Computed values

formula; space group; case; expt.; theory; remark; volume per atom [Å³/atom]
tetragonal Ru-Co compound Ru7Co; P4/mmm, No. 123; -; -; r2SCAN; -; 13.2
cubic lithium cesium molybdate; -; -; -; SevenNet-l3i5 (machine-learned potential); -; 22.5
body-centered cubic rubidium; -; -; volume = 87.10 Å³/atom (5 K, diffraction); revPBE; -; 99.3
cubic perovskite BTO; -; -; volume = 13.61 Å³/atom (diffraction); PBE; -; 13.1
trigonal ordered W0.5Mo0.5S1.75Se0.25; P3m1, No. 156; at 0.5 GPa; -; GFN1-xTB (tight binding); doubtful: it relaxed to a cell whose proportions differ from the given one's by over 8%; 17.4
tetragonal strontium scandium niobium oxide Sr2ScNbO6; P4/mmm, No. 123; -; -; r2SCAN; -; 13.4
tetragonal iridium cobalt nickel germanide IrCo2NiGe4; P4/mmm, No. 123; -; -; PBEsol; -; 12.6
monoclinic mercury phosphide Hg2P3; C2/m, No. 12; -; -; PBE; -; 23.6
Ga2SeS; Pmn21; -; -; PBE; -; 25.4
monoclinic ordered Sn0.0625Si0.25Ge0.6875; Pm, No. 6; -; -; PBEsol; -; 22.8
orthorhombic Al3AsIn3Sb5; Pmm2, No. 25; -; -; r2SCAN; -; 31.0
rhombohedral AsLi2O6Ta; R3, No. 146; -; -; r2SCAN; -; 9.5
tetragonal lanthanum yttrium aluminum oxide LaYAl2O6; I-42m, No. 121; +2% biaxial strain in the (100) plane; -; PBEsol; -; 10.7
hexagonal lanthanum cobalt boride LaCo2B; P6222, No. 180; -; -; PBE; -; 14.2
tetragonal copper zinc oxide Cu2ZnO4; I41/amd, No. 141; -1% biaxial strain in the (100) plane; -; MACE-MPA-0+D3(BJ) (machine-learned potential); -; 11.1
C49 TiSi2; Cmcm; -; TiSi2 (Fddd): volume = 14.14 Å³/atom (diffraction); PBE; -; 14.3
cubic BaFI; F-43m, No. 216; -; BaFI (P4/nmm): volume = 28.74 Å³/atom (diffraction); PET-MAD-S 1.6 (machine-learned potential); -; 36.4
trigonal cadmium copper oxide CdCuO2; P3m1, No. 156; +2.4% uniaxial strain along [0001]; -; LDA; doubtful; 13.0
laitakarite (Bi4Se3); -; +1% biaxial strain in the (11-20) plane; unstrained Bi4Se3 (R-3m): volume = 30.08 Å³/atom (diffraction); GFN1-xTB (tight binding); -; 27.8
4H-silicon carbide; -; -; SiC (R3m): volume = 10.33 Å³/atom (diffraction); LDA; -; 10.1
GaSn; P63/mmc; -; -; LDA; -; 23.0
rhombohedral gallium aluminum oxide GaAlO3; R3m, No. 160; -1.6% biaxial strain in the (11-20) plane; -; PBEsol; -; 9.4
Al2PAs; R3m; +2.4% biaxial strain in the (0001) plane; -; PET-OMat-S (machine-learned potential); -; 23.0
hexagonal Ag-Au-Pd compound AgAu4Pd; P-6m2, No. 187; -; -; BLYP; -; 19.2
trigonal As2O6Pb; P-31m, No. 162; -; -; PBEsol; -; 13.1
Fe2PtPd; P4/mmm; -1% biaxial strain in the (100) plane; -; EAM (force field); -; 12.9
W4S3Se5; P3m1; P3m1 order with 15% unlike pairs; -; GFN1-xTB (tight binding); -; 18.1
tetragonal calcium nickel rhenium selenide Ca3NiReSe7; I4mm, No. 107; -; -; PBEsol; -; 22.7
K2ZnO2; Immm; -; -; PBEsol; -; 17.4
Ge2SbScTe5; P3m1; -1% uniaxial strain along [1-100]; -; rev-vdW-DF2; -; 29.0
In5AlP6; Cm; -1% uniaxial strain along [001]; -; MACE-MPA-0 (machine-learned potential); -; 25.5
orthorhombic BaHfO6PbZr; Pmmm, No. 47; -; -; r2SCAN; -; 14.5